DFT results

SnGe2As3 (space group C2/m) was studied in r²SCAN+rVV10, where its magnetic moment equals 0.00 μB per atom.

Within r²SCAN, β-NaFeO2-type zinc germanium dinitride is found to have a density of 6.05 g/cm³, an energy above competing phases of -231 meV/atom and a cohesive energy of 4.04 eV/atom.

Within r²SCAN, Hf4Se (space group I-42d) is found to have a calculated band gap of 0.00 eV.

Within r²SCAN, SrPbGeO5 (space group C2/c) is found to have a magnetic moment of 0.00 μB per atom.

CaLaFeWO6 (space group P1) was studied in r²SCAN+U, where its shear modulus equals 56 GPa and its Young's modulus equals 151 GPa.

Within r²SCAN+rVV10, CuGa3P2Se2 (space group P-4m2) is found to have a magnetic moment of 0.00 μB per atom.

Within r²SCAN, Sc3RhZn2 (space group Cmmm) is found to have a density of 5.73 g/cm³, an energy above competing phases of 11 meV/atom, a cohesive energy of 4.03 eV/atom and a states at Fermi level of 0.58 per eV per atom.

LaPt2Si2(201) (space group P4/nmm) was studied in r²SCAN, where its surface energy equals 1.35 J/m².

Within r²SCAN+rVV10, ordered InSb0.5P0.5 (space group P-4m2) is found to have a calculated least direct gap of 0.23 eV.

Al2TeS2(101) (space group I41md) was studied in r²SCAN (remark: may be polar), where its surface energy equals 0.74 J/m².

Within Boltzmann equation in r²SCAN+rVV10, with Se's mass set to 32.1, Sn(SeO4)2 (space group C2/c) (temperature: 300, mass of: Se, mass: 32.1) is found to have a share of the lattice thermal conductivity that is tunnelling between modes at 300 K by the Boltzmann equation in r2SCAN, with one element's mass changed of 9.85 %, a share of the heat-carrying phonons' scattering that is by four-phonon collisions at 300 K by the Boltzmann equation in r2SCAN, with one element's mass changed of 15.9 %, a free path beyond which half of the heat is carried at 300 K by the Boltzmann equation in r2SCAN, with one element's mass changed of 21.0 nm, a lattice thermal conductivity along a at 300 K by the Boltzmann equation in r2SCAN, with one element's mass changed of 2.30 W/(m K), a lattice thermal conductivity along b at 300 K by the Boltzmann equation in r2SCAN, with one element's mass changed of 1.27 W/(m K) and a lattice thermal conductivity along c at 300 K by the Boltzmann equation in r2SCAN, with one element's mass changed of 3.64 W/(m K).

Within first-order quasi-harmonic phonons in HSE06 (with r²SCAN's k-mesh correction), aluminium diboride (AlB2) (space group P6/mmm) is found to have a volume at 300 K with vibrations by HSE06 of 8.57 Å³ per atom and a share of the positive part of the expansion at 300 K that modes with a negative Grüneisen parameter cancel, by HSE06 of 0.00 %.

Within r²SCAN, Li4Sn3(110) (space group Immm) is found to have a surface energy of 0.46 J/m².

Within r²SCAN, Li3MoO4 (space group Pmmn) is found to have a bulk modulus of 94 GPa.

Fe9O10 (space group P-1) (gap: own, wavelength: 700, thickness: 200) was studied in r²SCAN+U with independent particles and r²SCAN+U's gap, at long wavelengths, where its long-wave refractive index by independent particles equals 2.40 and its long-wave birefringence by independent particles equals 0.241.

Within phonons alone in r²SCAN, at 300 K, Sc2N (space group Fd-3m) (spin-orbit: if heavy) is found to have a phonon-limited resistivity at 300 K in r2SCAN, with any correction for spin-orbit coupling of 41.60 μΩ cm and a mean free path of electrons at 300 K in r2SCAN, with any correction for spin-orbit coupling of 4.1 nm.

BaLaCuTe3 (space group Pnma) was studied in r²SCAN, where its shear modulus equals 19 GPa and its Young's modulus equals 47 GPa.

Within r²SCAN, PbLu2Se4 (space group Pnma) is found to have a bulk modulus of 54 GPa.

Within r²SCAN+rVV10, La6N5 (space group P-3m1) is found to have a density of 6.62 g/cm³, an energy above competing phases of -5 meV/atom, a cohesive energy of 5.95 eV/atom and a states at Fermi level of 0.38 per eV per atom.

Within strained cells' levels (r²SCAN, without spin-orbit coupling), BaSe2S (space group P21) (temperature: 900, bands: hse06, carriers: electrons, doping: 19) is found to have an electrons' deformation potential of 0.7 eV.

Within r²SCAN, Al2BiP (space group I-42d) is found to have a formation energy of -0.32 eV per atom.

Within Boltzmann equation in the hybrid HSE06, Sc2Si2O7 (space group P21/c) (temperature: 300) is found to have a mean lattice thermal conductivity at 300 K by the Boltzmann equation in HSE06 of 7.81 W/(m K), a lattice thermal conductivity in its worst direction at 300 K by the Boltzmann equation in HSE06 of 7.30 W/(m K), a ratio of the best direction's lattice thermal conductivity to the worst's at 300 K by the Boltzmann equation in HSE06 of 1.19, a mean width of the phonons, as a share of their frequency, at 300 K by the Boltzmann equation in HSE06 of 1.65 % and a share of the lattice thermal conductivity that is tunnelling between modes at 300 K by the Boltzmann equation in HSE06 of 6.22 %. In the lab, Sc2Si2O7 (C2/m) shows a thermal conductivity of 9.3 W/(m K) (polycrystal, 295 K, steady-state thermoreflectance).

Within Boltzmann equation in r²SCAN, Ga8BiAs7 (space group F-43m) is found to have a ratio of the best direction's lattice thermal conductivity to the worst's at 300 K by the Boltzmann equation in r2SCAN of 1.00, a lattice thermal conductivity in its worst direction at 300 K by the Boltzmann equation in r2SCAN of 18.62 W/(m K), a mean width of the phonons, as a share of their frequency, at 300 K by the Boltzmann equation in r2SCAN of 0.52 % and a mean lattice thermal conductivity in r2SCAN at 300 K of 18.6 W/(m K).

Within r²SCAN, for the best-conducting or the mean polarisation, Sc12Ni6Bi (space group Im-3) (remark: above a zero of ε1 at 0.36 eV that is too damped to count) is found to have an energy of the lowest plasmon for the best-conducting or the mean polarisation of 13.58 eV.